First-principles data

Calculations on cubic perovskite barium titanium oxide (uniaxial [110] strain of +1%, laterally clamped) with GGA-PBEsol (remark: without LO-TO splitting) yield a top zone-centre optical mode of 464 1/cm. In the lab, unstrained BaTiO3 (P4mm) shows a highest zone-centre phonon of 515 cm⁻¹ (single crystal, Raman).
Calculations on trigonal ordered Mg0.5Cd0.5Te [P3m1] with GGA-PBEsol (remark: without LO-TO splitting) yield a top zone-centre optical mode of 272 1/cm.
With PBE+rVV10L, we obtain for trigonal zirconium(IV) selenide [P-3m1] (remark: without LO-TO splitting) a top zone-centre optical mode of 243 1/cm.
With PET-OMAD-S (machine-learned potential), we obtain for tetragonal Ba2SbI [P4/mmm] (+2.4% equibiaxial strain in (001), other strain components zero) (remark: without LO-TO splitting) a top zone-centre optical mode of 109 1/cm.
With DFT-LDA, we obtain for anti-CdI2-type ditantalum carbide (biaxially strained by -1.2% in the (0001) plane) (remark: without LO-TO splitting) a top zone-centre optical mode of 700 1/cm.
Calculations on trigonal TaSiC2 [P3m1] with GGA-PBEsol (remark: without LO-TO splitting) yield a top zone-centre optical mode of 731 1/cm.
With PET-OMat-S (machine-learned potential), we obtain for monoclinic Fe4PtNi3 [C2/m] (remark: without LO-TO splitting) a top zone-centre optical mode of 286 1/cm.
With GGA-PBE, we obtain for rutile-type zirconium oxide [P42/mnm] (constrained to the SnO2 lattice) (remark: without LO-TO splitting) a top zone-centre optical mode of 790 1/cm. In experiments on unstrained ZrO2 (monoclinic, P21/c), the highest zone-centre phonon is 753 cm⁻¹ (powder, Raman spectroscopy).
Calculations on rhombohedral NaAu4Sb2 [R-3m] with PET-OMAD-S (machine-learned potential) (remark: without LO-TO splitting) yield a top zone-centre optical mode of 147 1/cm.
Calculations on tetragonal barium triselenide [P-421m] (+2.25% equibiaxial strain in (001), other strain components zero) with PET-OMAD-S (machine-learned potential) (remark: without LO-TO splitting) yield a top zone-centre optical mode of 240 1/cm.
Calculations on monoclinic CoPt2Cu [P2/m] with EAM (force field) (remark: without LO-TO splitting) yield a top zone-centre optical mode of 248 1/cm.
Calculations on sinoite (disilicon dinitride oxide) (+2.4% uniaxial strain parallel to [100]) with DFT-LDA (remark: without LO-TO splitting) yield a top zone-centre optical mode of 1043 1/cm.
With GGA-PBEsol, we obtain for trigonal ordered Ga0.5Al0.5As [P3m1] (constrained to the GaAlP2 lattice) (remark: without LO-TO splitting) a top zone-centre optical mode of 426 1/cm.
Calculations on orthorhombic Sr3HfSn2S9 [Cmmm] with PET-OMat-S (machine-learned potential) (remark: without LO-TO splitting) yield a top zone-centre optical mode of 409 1/cm.
Calculations on B6N5As [R32] with rVV10 (remark: without LO-TO splitting) yield a top zone-centre optical mode of 1419 1/cm.
With SevenNet-0 (machine-learned potential), we obtain for tetragonal Tl2FBr [P4/mmm] (remark: without LO-TO splitting) a top zone-centre optical mode of 89 1/cm.